Calculated properties

Formula	Symmetry	Method	Volume [Å³/atom]	experimental value
Ba3N4	Immm	r²SCAN+rVV10	23.5	-
CaIn8	Fmmm	r2SCAN	26.4	-
KBaOs4P4	Cmmm	r2SCAN	20.1	-
Y2AlSi2	P4/mbm	r2SCAN	20.2	Y2AlSi2 (Immm): volume = 20.17 Å³/atom (diffraction)
Pd3Pb	Pm-3m	r2SCAN	16.9	volume = 16.16 Å³/atom (diffraction)
TiS2	P-3m1	LDA	17.3	volume = 18.96 Å³/atom (diffraction)
C15 CaAl2	Fd-3m	r2SCAN	21.1	volume = 21.49 Å³/atom (diffraction)
BaAgCuGeSe4	I-4	r2SCAN	25.7	-
ScCuSi	P63mc	r2SCAN	15.6	-
AgBiS2	R-3m	LDA	20.6	AgBiS2 (P-3m1): volume = 22.79 Å³/atom (diffraction)
NaAlH4	Cmc21	r2SCAN	10.2	NaAlH4 (I41/a): volume = 11.92 Å³/atom (diffraction)
LaTc4Ge2	Cmmm	r2SCAN	17.9	-
K2PdH2	Fdd2	r2SCAN	23.9	-
KSbBr4	Pnna	r²SCAN+rVV10	34.3	-
ZrSiTe	P4/nmm	r2SCAN	23.3	volume = 21.58 Å³/atom (diffraction)
AgBr	P4/nmm	HSE06+D3	23.4	AgBr (Fm-3m): volume = 24.07 Å³/atom (diffraction)
KZnPO4	P63	r2SCAN	14.6	KZnPO4 (Pna21): volume = 15.30 Å³/atom (diffraction)
Dy2Ti3O9	Pnma	r2SCAN	11.9	-
ZrBrCl2	Cmcm	optB86b-vdW	27.7	-
Mg6Hg5	Ibam	r2SCAN	21.5	-
NaPb	R-3m	r²SCAN+rVV10	27.6	NaPb (I41/acd): volume = 31.04 Å³/atom (diffraction)
ErCuP2	Pnma	r2SCAN	16.6	-
ferroelectric LiNbO3	R3c	HSE06	10.5	volume = 10.55 Å³/atom (diffraction)
ReO3-type ScF3	-	r2SCAN	16.5	volume = 16.15 Å³/atom (300 K, diffraction)